* InGaZnO<sub>4</sub> (IGZO) in R3m, #160: WC computed band gap 1.2 eV; vs measured: InGaZnO4 (R-3m): band gap = 3.5 eV (single crystal)
* Li8VO6 in R-3, +2% biaxial strain in the (0001) plane, other dimensions held: DFT-PBE computed band gap 0.0 eV
* Zr<sub>2</sub>SrBaO<sub>6</sub> in Amm2, #38: DFT (LDA) computed band gap 3.2 eV
* AlGaO<sub>3</sub> in R3m, #160, (11-20) plane strained biaxially by -1.6%: DFT-PBE computed band gap 2.9 eV; vs measured: AlGaO3 (alloy, R-3c): band gap = 6.45 eV (film, XPS energy-loss onset)
* Ge3Si in P-6m2, +1% uniaxial strain along [0001]: PBE0 computed band gap 1.5 eV
* BiKO<sub>2</sub> in R-3m, #166, under an applied pressure of 7.5 GPa: HSE06@PBE computed band gap 1.9 eV
* NbRuSr<sub>2</sub>O<sub>6</sub> in C2/m, #12, -2% [010] uniaxial strain: DFT-PBEsol computed band gap 0.0 eV
* sodalite-type Al<sub>6</sub>Cd<sub>4</sub>O<sub>12</sub>S, -2% [111] uniaxial strain: HSE06@PBE computed band gap 4.2 eV
* rock salt sodium chloride in Fm-3m, #225, -3% [111] uniaxial strain: GW (G0W0@PBE) computed band gap 8.0 eV; vs measured: unstrained NaCl (Fm-3m): band gap = 8.5 eV
* ZrHfGe<sub>2</sub>O<sub>8</sub> in I-4m2, #119, (001) in-plane biaxial strain of -4.5%, no out-of-plane cell relaxation: WC computed band gap 4.6 eV
* Ge<sub>4</sub>SSe<sub>3</sub> in Pm, #6: DFT-PBE computed band gap 0.9 eV; vs measured: GeS0.25Se0.75 (alloy, Pnma): band gap = 1.27 eV (nanostructure, diffuse reflectance)
* SnSi3O8 in C2/m, -3% uniaxial strain along [010]: GLLB-SC computed band gap 6.4 eV
* fluorite hafnium oxide: DFT (LDA) computed band gap 3.5 eV; vs measured: HfO2 (amorphous): band gap = 5.7 eV (electron energy loss spectroscopy)
* Hf<sub>4</sub>P<sub>2</sub>Se<sub>3</sub>SCl<sub>2</sub>, 2D sheet: HSE06@PBE computed band gap 0.7 eV
* GaIn<sub>3</sub>Sb<sub>2</sub>P<sub>2</sub> in Cmm2, #35, under an applied pressure of 1 GPa: PBE+D3(BJ) computed band gap 0.0 eV
* Li<sub>2</sub>ClBr in P3m1, #156, (0001) plane strained biaxially by +1%: B3LYP computed band gap 6.8 eV
* Al<sub>2</sub>ScYN<sub>4</sub> in Pmm2, #25: DFT-HSE06 computed band gap 1.8 eV
* GeSb2Te4, sheet, +1% uniaxial strain in its plane, at right angles to a shortest lattice vector, other dimensions held: rSCAN computed band gap 0.4 eV
* Al<sub>2</sub>LuYO<sub>6</sub> in I-42m, #121: HSEsol computed band gap 5.4 eV
* ZrHf<sub>3</sub>O<sub>8</sub> in P-4m2, #115, (110) plane strained biaxially by +0.8%: DFT-PBE computed band gap 4.5 eV
* AuY<sub>6</sub>Ca in P-6m2, #187: DFT-PBE computed band gap 0.0 eV
* 3R-gallium selenide, (0001) plane strained biaxially by +1%: HSE06@PBE computed band gap 1.4 eV; vs measured: unstrained GaSe (R3m): band gap = 2.0 eV
* CuRuWTi in P4mm, #99: LDA (VWN) computed band gap 0.0 eV
* Cd6 S1 Se1 Te4 in P3: DFT-r2SCAN computed band gap 0.9 eV
* WVO<sub>5</sub> in I4mm, #107, under an applied pressure of 7.5 GPa: r²SCAN+rVV10 computed band gap 0.0 eV
* AlTaO<sub>4</sub> (aluminum tantalate) in C2/m, #12, P-1 ordering, 65% unlike pairs: DFT-PBE computed band gap 3.3 eV
* fct iron platinum, (001) plane strained biaxially by +0.5%: DFT-PBE computed band gap 0.0 eV
* GeSi<sub>3</sub>O<sub>8</sub> in Immm, #71: DFT-HSE06 computed band gap 5.4 eV
* CrSe2 in P-3m1: DFT-HSE06 computed band gap 0.0 eV; vs measured: CrSe2 (1H (trigonal prismatic) monolayer, P63/mmc): band gap = 0.75 eV (monolayer, film, nanostructure, scanning tunneling spectroscopy)
* NiRuSi<sub>4</sub> in P4/mmm, #123: WC computed band gap 0.0 eV
* W<sub>2</sub>NbTaAs<sub>8</sub> in Cm, #8, (100) plane strained biaxially by -3%: DFT (LDA) computed band gap 0.0 eV
* alpha-lead fluoride, (010) plane strained biaxially by -0.5%: HSE06@PBE computed band gap 5.5 eV; vs measured: unstrained PbF2 (cubic, Fm-3m): band gap = 5.0 eV